Simulation summary

spinel Cr₂ZnS₄ in Fd3̄m
functional: optB86b-vdW
volume per atom: 17.6 A^3/atom
expt.: volume = 17.72 Å³/atom (diffraction)

chalcopyrite AlAgSe₂
functional: revPBE+D3
volume per atom: 23.9 A^3/atom
expt.: volume = 23.83 Å³/atom (diffraction)